DFT results

crystal  symmetry  theory  bulk elastic modulus [GPa]  expt.
Pb3Se2Te2Zn  Amm2, no. 38  LDA  42  -
GaAlNSb  Cc  PBEsol  98  -
NbV4W  F-43m, no. 216  HSE06  242  -
F6HPbTl  P1, no. 1  SevenNet-0 (machine-learned potential)  17  -
Mo5Sc  P4/mmm, no. 123  PET-MAD-S 1.6 (machine-learned potential)  170  -
ordered Cd0.125Hg0.125Zn0.75Se  P3m1, no. 156  PBEsol  60  -
MoP2  C2/m  PBEsol  195  MoP2 (Cmc21): bulk modulus 238 GPa (equation-of-state fit to compression data)
CaLaIrCu  Amm2  PET-MAD-S 1.6 (machine-learned potential)  60  -